{"compound": "tetragonal Co-Ni-Sn compound CoNiSn2", "space_group": "P4/mmm, tetragonal", "method": "r2SCAN meta-GGA", "incompressibility [GPa]": 136}
{"compound": "cubic LaB6 (lanthanum hexaboride)", "space_group": "Pm-3m, cubic", "method": "r2SCAN meta-GGA", "intrinsic resistivity at 300 K [μΩ·cm]": 7.1, "experiment": "resistivity 8.9 μΩ cm (CaB6-type cubic, 300 K, resistivity)"}